Computed values

cubic HoIn(110) surface (Pm-3m, #221) | r2SCAN | surface energy 0.96 J/m2
monoclinic Ba3Si2As4 (C2/c, #15) | r²SCAN+rVV10 | volume 30.2 Å³/atom; vs experiment: volume 30.00 Å³/atom (diffraction)